bcc indium metal(1 1 0), 8.1 Å slab / GGA-PBE / work function: 3.9 eV; vs expt.: In (I4/mmm): work function 4.15 eV (polycrystal)
EuMnCoAs2(1 0 0) (I-4m2, tetragonal), 7.9 Å slab / GGA-PBEsol / work function: 4.0 eV
C54 TiSi2 (Fddd), (001) surface, 12.7 Å film / vdW-DF-cx / work function: 3.8 eV; vs expt.: TiSi2 (Fddd): work function 4 eV (approximate mid-value of reported values)
FePS3 (iron thiophosphate) (C2/m, monoclinic), free-standing 2D crystal, 1-layer / LDA / work function: 5.4 eV; vs expt.: FePS3 (layered van der Waals crystal, C2/m): work function 4.9 eV ((001) face, UPS)
HfZrN2 (P4/mmm), (110) surface, 4.5 Å film / GGA-PBEsol / work function: 2.7 eV
NbMo2(1 0 0) (Fmmm, orthorhombic), 7.9 Å slab / GGA-PBEsol / work function: 4.1 eV
C (carbon) (R-3m, rhombohedral), free-standing 2D crystal, 1-layer / optB88-vdW / work function: 4.4 eV; vs expt.: C (graphene, P63/mmc): work function 4.6 eV (monolayer)
Nb (columbium), film, in (110) orientation,, thickness ~12 Å, Mn replacing the outermost Nb atoms / GGA-PBE / work function: 3.5 eV
HfZrCu (I4mm), (100) surface, 7.9 Å film / GGA-PBE / work function: 3.1 eV
beta-tritin tetranitride(0001), 8.6 Å slab / GGA-PBE / work function: 5.6 eV
TiGeSi(0 1 0) (Fdd2, orthorhombic), 10.8 Å slab / vdW-DF-cx / work function: 4.1 eV
Bi3SbSe6, neutral Bi antisite on the Se site (site 6 of 6) in a sheet, 20-atom supercell / PBE+D4 (remark: doubtful) / work function: 5.3 eV